Computed values

We ran detailed balance with unit sticking on optB88-vdW//rev-vdW-DF2 on Al(C$_2$H$_5$)$_2$(CH$_3$)(ads) on Al$_3$Ta(110) with Al termination (remark: the same calculation in rev-vdW-DF2 missed its lab check on binding energies) and found that its log10 of the desorption rate constant in s⁻¹ (200 °C) is 6.5, its log10 of the desorption rate constant in s⁻¹ (300 °C) is 8.7 and its log10 of the desorption rate constant in s⁻¹ (400 °C) is 10.3.

When a 4-layer MoS$_2$ slab with stacking order AbA BcB CaC AbA (stacking sequence read from the bottom up, capital letters denote anions) is calculated with r2SCAN+rVV10 (remark: not checked against measurements), the valence band maximum relative to the vacuum above (at Γ) is -5.611 eV, the share of the valence band maximum on layer 1 from the bottom is 5 %, the share of the valence band maximum on layer 2 from the bottom is 28 %, the share of the valence band maximum on layer 3 from the bottom is 48 %, the share of the valence band maximum on layer 4 from the bottom is 19 % and the conduction band minimum relative to the vacuum above (at K) is -4.550 eV.

When the gas-phase dissociative electron attachment e⁻ + GaMe(NH3) → Ga(NH3) + CH3⁻ is calculated with CCSD(T)//ωB97X-D3(BJ) (remark: not checked against measurements), the thermochemical threshold energy at 0 K is 2.58 eV.

When a layer of adsorbed SiCl on Si-terminated HfSi(210) (lattice parameters b < c < a) (1.07 nm² surface supercell) is calculated with optB88-vdW//rev-vdW-DF2 (remark: not checked against measurements; lies above a mixture of thinner and denser layers in rev-vdW-DF2), the mean formation energy per adsorbate (5.6 per nm², against SiH4(g), HCl(g) and H2(g)) is -1.26 eV.

When the reaction RhH$_2$F(g) + e⁻ → RhH$_2$(g) + F⁻(g) is calculated with B2GP-PLYP-D3(BJ)//ωB97X-D3(BJ) (remark: not checked against measurements; a species has a lower, rearranged form), the thermochemical threshold energy at 0 K is 0.25 eV.

We ran r2SCAN on Al-site Si at the (111) superlattice intrinsic stacking fault in Al$_3$Sc (scandium trialuminide) (No. 221) (fault vector 1/3[$\bar{1}$$\bar{1}$2]) (remark: not checked against measurements) and found that its segregation energy (on the site nearest the fault plane, negative if bound) is -0.139 eV and its change in the fault energy per 1% of sites (estimated for a dilute random solution) is -3.1 mJ/m².

When gaseous RuClBr3⁻ (quartet, anion of: tribromochlororuthenium) is calculated with r2SCAN-D4//ωB97X-D3(BJ) (remark: a ground state's spin is unsure), the electronic energy of the sextet relative to the quartet is 0.00 eV and the electronic energy of the doublet relative to the quartet is 0.48 eV.

When a 3-atom tin cluster supported on hydroxylated α-Al$_2$O$_3$(0001) bearing 15.3 bridging OH per square nanometre (unreacted with the surface) is calculated with r2SCAN+rVV10 (remark: this method missed its lab check; may include a change of the surface itself; the flat form isn't level), the energy of the heaped or upright form less the flat-lying form is 0.09 eV.

We ran HSE06 on an O atom (bonded to 2 Al at 1.76 to 1.82 Å and 1 Ga at 1.96 Å; 0.9 Å into the amorphous Al2O3 from the interface) in a stack of amorphous Al$_2$O$_3$ film on amorphous InGaZnO$_4$ (remark: one small model of the interface) and found that its intrinsic-atomic-orbital (IAO) charge of O (ground state) is -0.88 e.

When a C atom (in C10H10Hf; bonded to H, 2 C and Hf; one of 7 alike) of reacted HfCp2Me2 (split into C10H10Hf (on W) and 2 × CH3 (on W)) on pristine W(110) (surface coverage 0.88 nm⁻²) is calculated with PBEsol ΔSCF on r2SCAN+rVV10 geometries (remark: its lab check passed, but had no case like this; other products may be lower), the core-level C 1s binding energy (from the Fermi level, calibrated to one measured line) is 284.71 eV.

We ran r2SCAN on GaAs (gallium(III) arsenide) (No. 216) (strained along the (110) plane normal, no lateral cell relaxation) and found that its volume change (at 18% tensile strain) is 18.0 %, its volume change (at 21% tensile strain) is 21.0 %, its volume change (at 24% tensile strain) is 24.0 %, its volume change (at 27% tensile strain) is 27.0 % and its volume change (at 30% tensile strain) is 30.0 %.

We ran r2SCAN on interstitial O at the coincidence interface of B20 CoSi(001) with Ti-terminated TiN(111) (most stable interstitial site, one solute atom per 1.15 nm², matched at 6:15 surface cells, rotated by 0°, TiN strained by 1.5% and -2.4%) (remark: not checked against measurements; an idealized interface, with no sites tried inside the TiN; may not be fully relaxed; the host has moments that may be an artifact; the interface was relaxed in a higher electronic state) and found that its segregation energy from an interstitial site in bulk CoSi (negative if bound) is -4.00 eV.

When the reaction C2H5S* → C2H5* + S* at a full inhibitor layer of ethanethiol (bound by EtSH → C2H5S* + ½ H2; 6.3 per nm²) on bare Ru(0001) surface (1.57 nm² surface unit cell) is calculated with rev-vdW-DF2//r2SCAN+rVV10 (remark: r2SCAN+rVV10 missed its lab check on layers' densities and losses; the products may lie far above their lowest places), the reaction energy (to the adsorbed products) is 0.01 eV.

We ran HSE06+D3(BJ) on V_O near the interface of amorphous SiO$_2$ deposited on monolayer MoS$_2$ (distance to interface 1 = 2.7 Å, in a-SiO$_2$, Si coordination number 2) (remark: one site in one model) and found that its net spin moment (charge state 0) is 0.00 μB and its shortest distance across the vacancy, Si-Si (charge state 0) is 2.43 Å.

When the gas-phase dissociative electron attachment e⁻ + TaCl4(NHtBu) → TaCl4 + NHtBu⁻ is calculated with r2SCAN-D4//ωB97X-D3(BJ) (remark: not checked against measurements), the thermochemical threshold energy at 0 K is 2.73 eV.

When SiF$_4$ adsorbate on an unpassivated Si$_{0.5}$Ge$_{0.5}$(100) substrate, p(2×2) buckled-dimer reconstruction (coverage 0.82 per nm², reacted: split into SiF3 (on Ge) and F (on Si), 1 Si-F bond opened) is calculated with rev-vdW-DF2//r2SCAN+rVV10 (remark: the same calculation in r2SCAN+rVV10 missed its lab check; one random arrangement of the alloy; other products may be lower), the reactive adsorption energy from the gas (negative if exothermic) is -1.24 eV.

When CHCHCHC on Mo(110) is calculated with rev-vdW-DF2, the shortest bond from adsorbate C to surface Mo is 2.06 Å, the shortest bond from adsorbate H to surface Mo is 2.09 Å, the longest C-C bond length within the adsorbate is 1.44 Å and the longest C-H bond length within the adsorbate is 1.14 Å.

We ran r2SCAN+rVV10 on tetragonal (P42/nmc) ZrO2 with Si on 12.5% of the cation sites, with the dopants filling adjacent cation planes in turn, normal to the polar phase's b axis (stress-free, Zr28Si4O64 cell) (remark: this method missed its lab check) and found that its energy relative to the antipolar Pbca phase is -174.4 meV per formula unit.

We ran rev-vdW-DF2 on CoB (cobalt monoboride) (No. 62) and found that its volume is 8 Å³/atom. As measured, it has a volume of 7.86 Å³/atom (diffraction).

When CH$_4$ (one molecule) on hexagonal bilayer SiO$_2$ (free-standing, no defects) (at the penetration transition state) is calculated with r2SCAN+rVV10, the harmonic wavenumber of the guest with the sheet held still (7th highest mode) is 1377 cm-1, the harmonic wavenumber of the guest with the sheet held still (8th highest mode) is 1350 cm-1, the harmonic wavenumber of the guest with the sheet held still (9th highest mode) is 1326 cm-1, the harmonic wavenumber of the guest with the sheet held still (10th highest mode) is 525 cm-1, the harmonic wavenumber of the guest with the sheet held still (11th highest mode) is 473 cm-1 and the harmonic wavenumber of the guest with the sheet held still (12th highest mode) is 388 cm-1.

When Si-O bond breaking by H2O in the water-solvated Si(OSiH$_3$)$_3$-OSiH$_3$ cluster model of SiO$_2$ (model with 3 extra explicit waters, reacting associatively in pure water) is calculated with r2SCAN-D4/SMD//B3LYP-D4 (remark: this method missed its lab check; in ωB97M-V/SMD it lies below a neighboring minimum, so is no barrier from that side), the Gibbs energy of the first transition state relative to the separated reactants (Si-O forms, 25 °C) is 59.1 kJ/mol, the Gibbs energy of the second transition state relative to the separated reactants (H transfer, 25 °C) is 73.1 kJ/mol and the Gibbs energy of the third transition state relative to the separated reactants (Si-O breaks and H transfer, 25 °C) is 70.5 kJ/mol.

When the etch step *HfF2 + HCl(g) → *HfF2-Cl + H (on 1 O) (HCl splitting its H-Cl bond) on fluorinated monoclinic HfO2(001), with 7.6 bridging F per nm² (surface unit cell of 1.06 nm²) is calculated with r2SCAN+rVV10 (remark: not checked against measurements; the surface is metastable, as it has a lower form), the reaction energy (from the separated reactants to the product) is -1.43 eV.

We ran CCSD(T)//ωB97X-D3(BJ) on the gas-phase ion-pair formation e⁻ + SiF3I → SiF2I⁺ + F⁻ + e⁻ (remark: not checked against measurements) and found that its thermochemical threshold energy at 0 K is 11.52 eV.

When the gas-phase dissociative electron attachment e⁻ + AlMe2Cl → AlMe2⁻ + Cl is calculated with PBE0-D3(BJ)//ωB97X-D3(BJ) (remark: not checked against measurements), the thermochemical threshold energy at 0 K is 4.38 eV.